First-principles data

formula, symmetry, system, measured, functional, result
tetragonal As3RbZn4, "P4/mmm, #123", +1% biaxial (001) strain at constant perpendicular cell length, "unstrained As3RbZn4 (P4/mmm): band gap = 0.58 eV (polycrystal, Arrhenius fit of intrinsic resistivity above 595 K)", HSE, theoretical smallest direct gap 0.531 eV
YLuC3N6, Cm, on the lattice of YScC3N6, -, HSE, theoretical smallest direct gap 3.874 eV; median energy of the optical transitions 8.418 eV